First-principles data

compound	symmetry	system	functional	result	expt.
AgZnVO4	I-4	-	r2SCAN meta-GGA	mean electron effective mass 1.49 m_e	-
As1 I1 Ra2	R-3m	-3% uniaxial strain along [11-20]	rev-vdW-DF2	theoretical smallest direct gap 1.045 eV	-
Mg4CoNiO6	C2/m	-	HSE06 hybrid DFT	mean distance from Ni to its 6 nearest neighbours 2.108 Å; mean distance from Co to its 6 nearest neighbours 2.123 Å	-
Ti4CN2	I4/mmm	on the lattice of Hf4CN2	HSE06 hybrid DFT	theoretical band gap 0.00 eV	-
Sc2PdSi2	P4/mbm	-	r2SCAN meta-GGA	phonon-limited resistivity at 300 K 47.1 μΩ cm	-
Cr1 Si1 Te3	R-3	+0.8% uniaxial strain along [1-100]	HSE06+D3(BJ)	net magnetic moment 0.60 μB/atom	unstrained Cr1 Si1 Te3 (R-3): saturation moment per atom = 0.572 μB (single crystal, 2 K, SQUID magnetometry)
Cd1 La1 Si1	P6_3/mmc	-	PET-OMat-S (machine-learned potential)	volume 25.0 Å³/atom	-
Cu1 O4 Sn3	Amm2	-	rVV10	volume 18.3 Å³/atom	-